Computed values

Task: estimate the GFN1-xTB (tight binding) result for C7Si5 (space group P3m1).
Answer: volume 10.4 Å³/atom

Task: estimate the GGA-PBE result for AuSbSn2 (space group P-3m1).
Answer: volume 27.3 Å³/atom

Q: What does GFN1-xTB (tight binding) give for 24R-SiC (space group R3m)?
A: The volume is 11.3 Å³/atom.
Experimentally, SiC (R3m) has a volume of 10.37 Å³/atom (24-layer polytype, diffraction).

Q: What does MACE-MPA-0 (machine-learned potential) give for ZrMoCoSi$_{2}$ (space group I$\bar{4}$m2, No. 119) ((001) biaxial strain, ε = +0.5%)?
A: The volume is 15.3 Å³/atom.